We ran LDA on Sr2Se3 (I41md, #109) and found that its average volume per atom is 25.9 Å^3/atom.

When normal spinel Mg2TiO4 is calculated with PET-OMAD-S (machine-learned potential), the average volume per atom is 10.5 Å^3/atom.

When InAl3P3Bi (P3m1) is calculated with GFN1-xTB (tight binding), the average volume per atom is 25.9 Å^3/atom.

When Pb2SnGeAs4 (I-4) is calculated with PBEsol (remark: doubtful: it relaxed to a cell whose proportions differ from the given one's by over 8%), the average volume per atom is 26.9 Å^3/atom.

We ran HSE06 on Rb2PdF3Cl (Amm2, #38) and found that its average volume per atom is 23.5 Å^3/atom.

We ran r²SCAN+rVV10 on LaAu (Cmcm, #63) and found that its average volume per atom is 27.2 Å^3/atom.

We ran PET-OMAD-S (machine-learned potential) on GeSiC2 (R3m) (+1% uniaxial strain along [0001]) and found that its average volume per atom is 11.6 Å^3/atom.

When CaCuGaAl2 (I4mm, #107) is calculated with MS2, the average volume per atom is 18.5 Å^3/atom.

When Ga3BP4 (P-4m2) (+1.5% biaxial strain in the (001) plane) is calculated with rSCAN, the average volume per atom is 18.2 Å^3/atom.

We ran vdW-DF3-opt2 on Sc3RuAg2 (P4/mmm) (-1% uniaxial strain along [001]) and found that its average volume per atom is 18.3 Å^3/atom.

When TiCoNiAl (F-43m, #216) is calculated with EAM (force field), the average volume per atom is 13.9 Å^3/atom.

We ran rev-vdW-DF2 on GeTe (P3m1, #156) and found that its average volume per atom is 30.4 Å^3/atom. When GeTe (Fm-3m) is measured, the volume is 27.27 Å³/atom (diffraction).

When HfZrSSe3 (P1, #1) is calculated with rVV10, the average volume per atom is 25.2 Å^3/atom.

When ordered Mg0.75Cd0.25Ge2 (R-3m, #166) is calculated with LDA, the average volume per atom is 20.7 Å^3/atom.

We ran PBEsol on Ca3Al2O6 (I4/mmm, #139) (at 6 GPa) and found that its average volume per atom is 11.0 Å^3/atom. Experimentally, Ca3Al2O6 (Pm-3m) at ambient pressure has a volume of 13.43 Å³/atom (diffraction).

When Lu2RhNi (P4/mmm) is calculated with r²SCAN, the average volume per atom is 18.1 Å^3/atom.